formula	space group	system	method	remark	result	experimental value
IrBaF₆	#166	biaxially strained by +0.75% in the (11-20) plane	r2SCAN	-	V/N 14.8 Å³/atom	unstrained IrBaF6 (R-3): volume 14.38 Å³/atom (293 K, diffraction)
Al₉CuMoW	#149	-	PBEsol	-	D(E) averaged from about 0.4 eV below to about 0.4 eV above EF 0.475 states/eV per atom	-
tetragonal YSi₂	-	biaxially strained by +3% in the (110) plane	HSE06	without LO-TO splitting	highest Γ-point phonon frequency 405 cm-1	-
purple plague (AuAl2)	Fm-3m	-	LDA (VWN)	-	D(E) averaged from about 0.2 eV below to about 0.2 eV above EF 0.307 states/eV per atom; Fermi velocity averaged over the Fermi surface 10.90 10⁵ m/s	-
AgTi₄SiN₂	#187	-	HSE12s+SOC	-	calculated energy gap 0.00 eV	-
CaTiF6	C2/m	-	DSH	-	calculated minimum direct energy gap 11.72 eV	-
GaAl₂Co₂Si	#74	-	GAM	-	net magnetization 0.00 μB per atom	-
Sn₄PbS₅	#166	-	PET-OMat-S (machine-learned potential)	-	lowest optical-branch frequency at the BZ center (negative for an imaginary mode) -38.25 cm-1	-
Ag₂Pt	#139	-	HSE12+SOC	-	calculated energy gap 0.00 eV	-
Sr2InSi	Amm2	-	r²SCAN-L	-	calculated energy gap 0.00 eV	-
Al₂IrV	#123	-	HSE06	-	calculated energy gap 0.00 eV	-
TiLi₂Cs₂Te₄	#21	-	MS2	doubtful: it includes the strain energy of another functional's geometry	ΔEf -1.06 eV/atom	-
CdK₂GeS₄	#5	with the lattice vectors of K₂CdSnS₄	DD-RSH-CAM	-	calculated minimum direct energy gap 4.165 eV	-
AlScN₂	#160	at 12 GPa	PBE0	-	calculated energy gap 4.95 eV	-
InZnScLu	#139	biaxially strained by -1.5% in the (110) plane	r2SCAN	-	length of lattice vector a 4.930 Å; c-axis lattice parameter 13.97 Å; calculated density 7.831 g cm⁻³; average nearest-neighbor distance 2.974 Å; shortest In–neighbor distance in the first coordination shell 3.082 Å; longest In bond length in the first coordination shell 3.544 Å	-
GeSi₇C₂	#160	biaxially strained by -1% in the (0001) plane	OFR2	-	D(E) averaged from about 0.2 eV below to about 0.2 eV above EF 0.087 states/eV per atom; energy difference ΔE with respect to the unstrained lattice 2.654 meV/atom; mean biaxial stress (tension positive) -2.170 GPa	-